DFT results

BaSbCl in Cc
functional: GGA-PBE
lowest optical phonon at the zone centre (negative if imaginary): 24.12 cm⁻¹

Sc$_2$InN$_3$ in I4/mmm, -0.5% (001) biaxial strain
functional: PET-MAD-S 1.6 (machine-learned potential)
lowest optical phonon at the zone centre (negative if imaginary): 146.6 cm⁻¹

LaCuAl$_3$ in I4mm
functional: SevenNet-0 (machine-learned potential)
lowest optical phonon at the zone centre (negative if imaginary): 83.73 cm⁻¹

ordered TlCl$_{0.5}$Br$_{0.5}$ in R-3m
functional: GGA-PBEsol
lowest optical phonon at the zone centre (negative if imaginary): 34.72 cm⁻¹
mean electronic relative permittivity: 5.027
long-wavelength refractive index (mean over directions): 2.242

AgAuO2 in P-3m1
functional: MACE-MPA-0 (machine-learned potential)
lowest optical phonon at the zone centre (negative if imaginary): -192.8 cm⁻¹

ordered IrSi$_{0.25}$Ge$_{0.75}$ in Pm
functional: PET-OMat-S (machine-learned potential)
lowest optical phonon at the zone centre (negative if imaginary): 76.19 cm⁻¹

KBS2 in R3m
functional: PET-OMat-S (machine-learned potential)
lowest optical phonon at the zone centre (negative if imaginary): -74.10 cm⁻¹

alpha-cristobalite SiO2 in P41212, -1.5% uniaxial strain along [001], other dimensions held
functional: GGA-PBE
lowest optical phonon at the zone centre (negative if imaginary): 54.01 cm⁻¹
mean electronic relative permittivity: 2.238
measured: unstrained SiO2 (P41212): electronic permittivity 2.21 (in the basal plane)